With DFT (PBEsol), we obtain for TlInPbBr2I2 (Cm) a compression modulus of 17 GPa.
Calculations on L12 Fe₃Ge (+1.6% biaxial (001) strain at constant perpendicular cell length) with mBEEF yield a DOS near EF (about ±0.2 eV) of 0.443 states/eV per atom, a mean Fermi speed of 4.864 10⁵ m/s, a spin polarization P close to the Fermi level of 8.38 %, a largest atomic spin magnetic moment of 2.652 μB, a strain energy of 5.253 meV/atom and a ⟨σ∥⟩ (tension positive) of 4.162 GPa. In the lab, unstrained Fe3Ge (Pm-3m) shows an ordered moment of 2.2 μB (for Fe, by magnetisation measurements).
With vdW-DF-C09, we obtain for Au (R-3m) a DOS near EF (about ±0.2 eV) of 0.287 states/eV per atom, an isotropically averaged Drude plasma energy of 8.836 eV, an ab-plane unscreened plasma frequency of 8.861 eV, an ωp ∥ c of 8.786 eV, a ρ × λ (directional average) of 8.516 10⁻¹⁶ Ω m² and a ρλ perpendicular to the c-axis of 8.296 10⁻¹⁶ Ω m². As measured, Au (Fm-3m) has a plasma energy of 9.03 eV, a plasma energy of 9 eV and a plasma energy of 8.6 eV (Drude model).
With HSE06 hybrid DFT, we obtain for Ag2 Au3 (No. 12) (-1.2% biaxial strain parallel to (001)) a cell volume per atom of 17.4 Å3/atom.
With PET-OMAD-S (machine-learned potential), we obtain for Mo1 N4 Ta3 (No. 187) a cell volume per atom of 10.5 Å3/atom.
Calculations on Cd2 O8 Zr3 (No. 12) with DFT (PBEsol) yield a calculated Eg (direct) of 3.357 eV.
Calculations on Hg4 Se2 Te3 Zn1 (No. 160) with DFT (PBEsol) yield a formation energy from the elements of -0.20 eV/atom.
With DFT (PBEsol), we obtain for Cu1 Ge1 Hf1 (No. 187) (remark: doubtful: it relaxed to a cell whose proportions differ from the given one's by over 8%) a DOS near EF (about ±0.2 eV) of 0.423 states/eV per atom, an isotropically averaged Drude plasma energy of 3.935 eV, an ab-plane unscreened plasma frequency of 3.635 eV, an ωp ∥ c of 4.476 eV, a ρ × λ (directional average) of 15.27 10⁻¹⁶ Ω m² and a ρλ perpendicular to the c-axis of 18.17 10⁻¹⁶ Ω m².
With vdW-DF3-opt2, we obtain for Ti4 Zn1 (No. 139) a DOS near EF (about ±0.2 eV) of 1.327 states/eV per atom.
Calculations on Au1 K1 Si2 (No. 123) with evGW@r2SCAN yield a calculated band-gap energy of 1.66 eV.
Calculations on Li1 Na1 O4 Te1 (No. 82) (uniaxial [110] strain of +1.6%) with DFT (PBEsol) yield a cell volume per atom of 16.4 Å3/atom.
With r2SCAN meta-GGA, we obtain for Ta2Mo3 (Fmmm) a lowest zone-centre optic mode frequency (negative when imaginary) of 81.15 cm^-1.
With PET-OMAD-S+D3(BJ) (machine-learned potential), we obtain for palmierite-type strontium orthovanadate a cell volume per atom of 13.4 Å3/atom. As measured, it has a volume of 14.10 Å³/atom (diffraction).
Calculations on niobium monosulfide (No. 109) with r2SCAN meta-GGA yield a cell volume per atom of 15.6 Å3/atom. In the lab, NbS (P-6m2) shows a volume of 15.55 Å³/atom (diffraction).
With PBEsol+SOC, we obtain for Mn1 O2 Zn1 (No. 115) a total magnetic moment per atom of 1.24 μ_B/atom.
With AM05, we obtain for Ga2 Mg2 Sr1 Zn2 (No. 166) a calculated band-gap energy of 0.00 eV.